Computed values

At the DFT (r2SCAN) level, a (100) film of CaAu2Si2 (about 11 Å thick) shows a computed E$_g$ of 0.00 eV. According to hybrid DFT (HSE06), a WVO$_4$(100) slab in Pmn2$_1$, No. 31 (7.0 Å thin film) (remark: doubtful) has a computed E$_g$ of 0.66 eV. According to hybrid DFT (HSE06), a Ru$_4$CuAl$_5$(110) slab in P4/mmm, No. 123 (8.5 Å thin film) has a computed E$_g$ of 0.00 eV. According to DFT (r2SCAN), a SrAuZn$_2$Sn(100) slab in I4mm, No. 107 (8.9 Å thin film) has a computed E$_g$ of 0.00 eV. At the hybrid DFT (HSE06) level, a (0001) film of Mg3Bi2 (about 14 Å thick, with Sb for the outermost Bi) shows a computed E$_g$ of 0.74 eV. According to hybrid DFT (HSE06), BaPdZnAl in R3m, No. 160 has a computed E$_g$ of 0.00 eV. According to r2SCAN+rVV10, Sn$_3$GeSe$_4$ in Cmc2$_1$, No. 36 has a computed E$_g$ of 0.96 eV. At the r2SCAN+D3(BJ)-ATM level, USbAsO$_6$ in Cm, No. 8 shows a computed E$_g$ of 1.61 eV. At the BEEF-vdW level, CaBiS$_2$Cl in C2/m, No. 12 shows a computed E$_g$ of 2.13 eV. At the DFT-PBEsol level, GaAlSb2 in I-42d shows a computed E$_g$ of 0.74 eV. According to hybrid DFT (HSE06), Cd2Hg2MgZn5Se10 in Pm has a computed E$_g$ of 1.24 eV. At the r2SCAN+rVV10 level, Y3RhNi in P21/m shows a computed E$_g$ of 0.00 eV. According to hybrid DFT (HSE06), a Zr$_2$Co$_2$Au(100) slab in P4/mbm, No. 127 (10.4 Å thin film) has a computed E$_g$ of 0.00 eV. According to MS-PBEl, a (100) film of MnAl (about 8 Å thick (on the ordered crystal's own axes), with Sn for the outermost Al) has a computed E$_g$ of 0.00 eV. According to HISS, TiNbAl$_2$ in P4/mmm, No. 123 has a computed E$_g$ of 0.00 eV. According to HISS, Pt$_3$Pd$_2$Ga in C2/m, No. 12 has a computed E$_g$ of 0.00 eV. At the r2SCAN+D3(BJ) level, WMoS$_3$Se in Cm, No. 8 shows a computed E$_g$ of 0.96 eV. According to hybrid DFT (HSE06), the (001) surface of Ta2TiO6 in P42/mnm (13.3 Å film) has a computed E$_g$ of 0.00 eV. According to HSE06+D3(BJ), an isolated sheet of Lu$_2$SnCl$_2$ in P-3m1, No. 164 (thickness of 2 layers) has a computed E$_g$ of 0.00 eV. At the PBEsol+D3 level, SrCaMgPBi in Cmc2$_1$, No. 36 shows a computed E$_g$ of 0.65 eV. According to PBEsol+DMFT, Y2Co3Ge in P63/mmc has a computed E$_g$ of 0.00 eV. When GeP (C2/m) is measured, the band gap is 0.9 eV. At the r2SCAN+D3(BJ) level, GeP in P-3m1, No. 164 (remark: doubtful: it relaxed to a cell whose proportions differ from the given one's by over 8%) shows a computed E$_g$ of 0.00 eV. Measurements on bulk ZnS0.5Te0.5 (alloy) find a band gap of 2.36 eV. At the DFT (r2SCAN) level, a Zn$_2$STe(11-20) slab in R3m, No. 160 (4.0 Å thin film) shows a computed E$_g$ of 3.15 eV. At the SG4 level, TiNbMo4 in Cmmm shows a computed E$_g$ of 0.00 eV.